Calculated properties

AgTe in P-3m1 was studied in r2SCAN+rVV10, where its average volume per atom equals 27.4 A^3/atom. As measured, AgTe (Pnma) has a volume of 25.74 Å³/atom (diffraction). Within r2SCAN+rVV10, In3Se4 in C2/m is found to have an average volume per atom of 25.1 A^3/atom. Within r2SCAN meta-GGA, HfTeSe in P3m1 is found to have an average volume per atom of 29.6 A^3/atom. Within DFT (PBEsol), B6CoMg2 in Pmma is found to have an average volume per atom of 8.6 A^3/atom. Ga8Rh in I4/mcm was studied in r2SCAN meta-GGA, where its average volume per atom equals 17.1 A^3/atom. BaCa2Ge2N6Sr2 in C2/m was studied in r2SCAN meta-GGA, where its average volume per atom equals 16.9 A^3/atom. cobalt monogermanide (CoGe) in Pnma was studied in r2SCAN meta-GGA, where its average volume per atom equals 13.1 A^3/atom. Within r2SCAN meta-GGA, CuGe3Si in R-3m is found to have an average volume per atom of 19.7 A^3/atom.